Formula; Symmetry; Case; measured; Theory; Remark; Result
W; -; -; volume 15.85 Å³/atom (diffraction); r²SCAN; -; volume 16.0 Å³/atom
Ca1 O7 Sr2 Ti2; I4mm, no. 107; -; -; r²SCAN; doubtful: it includes the strain energy of another functional's geometry; energy of formation -3.43 eV/atom
rhombohedral KNbO₃; -; at 6 GPa; KNbO3 (Amm2) at ambient pressure: static permittivity 1000 (component associated with r42); PBEsol; -; static permittivity 80.9
O9 Pb3 Sn2 Zr1; Pmm2, no. 25; (001) in-plane biaxial strain of +1%, no out-of-plane cell relaxation; -; r²SCAN; -; "mean distance to the nearest neighbour 2.141 Å; shortest distance from O to its first shell of neighbours 1.977 Å; longest distance from O to its first shell of neighbours 2.195 Å"
half-Heusler HfNiSi; -; [001] axis strained uniaxially by +1.5%; -; HSE06; -; calculated band gap 0.83 eV
rock-salt ScN; Fm-3m, no. 225; -; -; PET-MAD-S 1.6 (machine-learned potential); -; "shear modulus (Hill average) 171.0 GPa; Young's modulus (Hill average) 400.3 GPa; elastic constant C11 423.4 GPa; elastic constant C12 91.73 GPa; elastic constant C44 174.6 GPa; Poisson's ratio (Hill average) 0.170"
Bi1 La1 O6 Ru2; R32, no. 155; -; -; WC; -; net moment 0.20 μB/atom
Li8 O6 Pb1; R-3, no. 148; -; -; PBE; -; mean electron mass 0.69 m_e
S1 Se1 Zr1; P3m1, no. 156; -; -; LDA; -; calculated smallest direct gap 1.121 eV
Cl6 Cs2 Ge1 Sn1; P4/m, no. 83; -; -; PBEsol; -; energy of formation -1.43 eV/atom
Br2 Mo1 P2 W1; P-6m2, no. 187; at 1.5 GPa; -; rev-vdW-DF2; -; "lattice constant a 3.206 Å; lattice constant c 12.30 Å; density 7.604 g/cm³; mean distance to the nearest neighbour 2.546 Å; shortest distance from Mo to its first shell of neighbours 2.637 Å; longest distance from Mo to its first shell of neighbours 2.637 Å"
argutite (GeO₂); -; (001) in-plane biaxial strain of +2.4%, no out-of-plane cell relaxation; -; PBEsol; -; "energy relative to the unstrained cell 13.22 meV/atom; mean in-plane stress, positive in tension 9.222 GPa"
Ge1 Sb2 Te4; I-4m2, no. 119; at 3 GPa; -; PBEsol; -; volume 29.0 Å³/atom
B1 SiC; -; -; SiC (3-layer polytype, F-43m): highest zone-centre phonon 795 cm⁻¹ (Raman); GFN1-xTB (tight binding); without LO-TO splitting; top optical phonon 300 cm-1
Ge1 O8 Sn3; Immm, no. 71; -; -; PBEsol; doubtful: it includes the strain energy of another functional's geometry; energy of formation -1.72 eV/atom
WC; P63mc; -2% biaxial strain in the (0001) plane; -; r²SCAN; -; "density of states within about 0.2 eV of the Fermi level 0.394 states/eV per atom; energy relative to the unstrained cell 7.590 meV/atom; mean in-plane stress, positive in tension -4.957 GPa"
CoAl3; P4/mmm; +2.4% biaxial strain in the (001) plane; -; PET-OMat-S (machine-learned potential); without LO-TO splitting; top optical phonon 290 cm-1
Ga1 In1 Se1 Te1; P4/mmm, no. 123; -; -; PET-OMAD-S (machine-learned potential); -; volume 25.0 Å³/atom
Cu2 S1 Se1; P3m1, no. 156; -; -; MACE-MPA-0 (machine-learned potential); -; lowest optical phonon at the zone centre (negative if imaginary) -26.01 cm⁻¹
As1 F1 V1; P3m1, no. 156; -; -; MS2; -; calculated band gap 0.00 eV
La1 Mg1 O4 Sc1; I4mm, no. 107; -; -; r²SCAN; -; mean electron mass 0.65 m_e
O6 V2 Zn1; C2, no. 5; biaxial ε_∥ = +2.4%, (001) plane; -; r²SCAN; doubtful: this method may have relaxed the cell to another structure than the given one; mean electron mass 5.34 m_e
Ga5 N6 Y1; P3m1, no. 156; -; -; PET-OMAD-S+D3(BJ) (machine-learned potential); -; volume 12.1 Å³/atom
Ni1 Ru1 Ti2; P4/mmm, no. 123; using the RuNiAl₂ cell parameters; -; PBE; -; "density of states within about 0.2 eV of the Fermi level 0.961 states/eV per atom; mean Fermi velocity 3.068 10⁵ m/s"